ZrMnSi (Pnma) / the RPA on formation and cohesion (on r2SCAN's orbitals) (remark: from hcp Zr and α-Mn) / E$_f$ (RPA) -0.724 eV per atom
Na$_3$FeO$_3$ (Cc) / r2SCAN+U / largest atomic magnetic moment 3.69 μ_B / saturation magnetic polarisation J$_s$ 0.00 T / FM stabilisation energy against the most favourable competing order -124 meV per magnetic atom
9R-BaMnO$_3$ / r2SCAN+U / heat of formation -2.54 eV per atom
LaPd$_3$S$_4$ (Pm$\bar{3}$n) / DFT (r2SCAN) / volume 19.4 Å³ per atom
Al$_4$SiC$_4$ (P6$_3$mc) / G0W0 with the Wannier-Mott model (from r2SCAN) (remark: estimated for the indirect exciton, with the direct one at 2.86 eV, and with the binding by the Wannier-Mott model) / computed optical gap E$_{opt}$ from G_0W_0 plus the Bethe-Salpeter equation 2.15 eV [lab value: band gap = 2.5 eV (hexagonal wurtzite-type Al4SiC4, phase modulated spectroscopic ellipsometry)]
CdGa2SiAs4 (I-42m) / DFT (r2SCAN) / crystal density 5.15 g/cm^3 / formation energy with respect to competing phases 11 meV/atom / cohesive energy per atom 3.18 eV per atom
Zr3CuN (Cmcm) / DFT (r2SCAN) / net magnetization 0.00 Bohr magnetons per atom
Cu6MoO8 (R-3) / r2SCAN+U+rVV10 / net magnetization 0.00 Bohr magnetons per atom
Na$_2$PtH$_6$ (Fm$\bar{3}$m) / AFQMC on the volume (against r2SCAN) / AFQMC volume correction -0.8 %
NaBeAsO$_4$ (I$\bar{4}$) / hybrid DFT (HSE06) / computed smallest direct gap 6.82 eV
Rb$_2$LiScF$_6$ (Fm$\bar{3}$m) / G₀W₀@r2SCAN (with r2SCAN's spin-orbit coupling added) / computed G0W0+SOC direct band gap 12.08 eV / computed difference between the direct and fundamental band gaps (G0W0+SOC) 0.00 eV
Ba$_2$ZnSi$_2$O$_7$ (P$\bar{4}$2$_1$m) / G0W0 with the Bethe-Salpeter equation (from r2SCAN) (remark: estimated for the indirect exciton, with the direct one at 6.35 eV) / computed optical gap E$_{opt}$ from G_0W_0 plus the Bethe-Salpeter equation 5.98 eV